{"formula": "zinc blende AlN with La on 4.17% of the cation sites", "case": "stress-free, one quasi-random Al46La2N48 cell", "xc": "r2SCAN+rVV10", "remark": "not checked against measurements", "a-axis length [Å]": 4.415}
{"formula": "La,Gd-codoped polar orthorhombic (Pca2_1) Hf0.5Zr0.5O2 with La on 3.12% and Gd on 3.12% of the cation sites and compensating vacancies on 1.56% of the O sites", "case": "fully relaxed Hf15Zr15LaGdO63 supercell, one special quasi-random structure", "xc": "DFT-r2SCAN", "remark": "not checked against measurements", "a-axis length [Å]": 5.287, "b lattice parameter [Å]": 5.071, "c lattice parameter [Å]": 5.114}
{"formula": "vacancy-compensated, anion-doped Pca2₁ HfO2 with N on 6.25% of anion sites and 3.12% of O sites empty", "case": "relaxed lattice, Hf32O58N4 simulation cell", "xc": "DFT-r2SCAN", "remark": "not checked against measurements", "a-axis length [Å]": 5.211, "b lattice parameter [Å]": 5.053, "c lattice parameter [Å]": 5.075}
{"formula": "Al-doped polar orthorhombic (Pca2_1) ZrO2 with Al on 6.25% of cation sites, compensating vacancies on 1.56% and uncompensated vacancies on 3.12% of the O sites", "case": "fully relaxed Zr30Al2O61 supercell, one special quasi-random structure", "xc": "DFT-r2SCAN", "remark": "not checked against measurements", "a-axis length [Å]": 5.258, "b lattice parameter [Å]": 5.046, "c lattice parameter [Å]": 5.059}
{"formula": "delta-TaN", "experiment": "a = 4.33 Å (powder)", "xc": "DFT-r2SCAN", "remark": "the lattice has imaginary phonons at 295 K in one or more functionals", "unit cell dimension a [Å]": 4.397}
{"formula": "Al0.75Sc0.25N with 8.33% cation-site Y doping in the layered-hexagonal (h-BN-type) phase, layers held planar", "case": "film constrained in plane to the (0001) net of the wurtzite phase, equibiaxial strain +2%, alloy modeled by one Al32Sc12Y4N48 SQS", "xc": "DFT (LDA)", "remark": "not checked against measurements", "a-axis length [Å]": 3.331, "c lattice parameter [Å]": 4.400}
{"formula": "wurtzite Al0.75Sc0.25N with Si on 6.25% of the cation sites and compensating vacancies on 2.08% of the cation sites", "case": "(0001) film at +3% biaxial strain, one quasi-random Al32Sc12Si3N48 cell", "xc": "r2SCAN+rVV10", "remark": "not checked against measurements", "a-axis length [Å]": 3.309, "c lattice parameter [Å]": 4.825}
{"formula": "polar orthorhombic Hf0.5Zr0.5O2 with Ge substituting for 6.25% of the cations", "case": "(111) film, in-plane biaxial strain -2%, a single quasi-random Hf15Zr15Ge2O64 configuration", "xc": "DFT-r2SCAN", "remark": "not checked against measurements", "a-axis length [Å]": 5.266, "b lattice parameter [Å]": 4.993, "c lattice parameter [Å]": 5.035}
{"formula": "Al0.75Sc0.25N:Zn,O (rock salt, Zn cation fraction 2.08%, O anion fraction 2.08%)", "case": "fully relaxed Al35Sc12ZnN47O supercell, one special quasi-random structure", "xc": "DFT (LDA)", "remark": "not checked against measurements", "a-axis length [Å]": 4.141}
{"formula": "polar orthorhombic (Pca21) HfO2 with In on 6.25% of the cation sites and compensating vacancies on 1.56% of the O sites", "case": "(111) film at -2% biaxial strain, one quasi-random Hf30In2O63 cell", "xc": "DFT (LDA)", "remark": "not checked against measurements", "a-axis length [Å]": 5.146, "b lattice parameter [Å]": 4.953, "c lattice parameter [Å]": 4.987}
{"formula": "wurtzite AlN with Y on 33.3% of the cation sites", "case": "(0001) film at +2% biaxial strain, one quasi-random Al32Y16N48 cell", "xc": "r2SCAN+rVV10", "remark": "not checked against measurements", "a-axis length [Å]": 3.413, "c lattice parameter [Å]": 5.059}
{"formula": "layered hexagonal (held flat) Al0.75Sc0.25N with Ti on 18.8% of the cation sites and compensating vacancies on 6.25% of the cation sites", "case": "stress-free, one quasi-random Al24Sc12Ti9N48 cell", "xc": "DFT-r2SCAN", "remark": "not checked against measurements", "a-axis length [Å]": 3.436, "c lattice parameter [Å]": 4.297}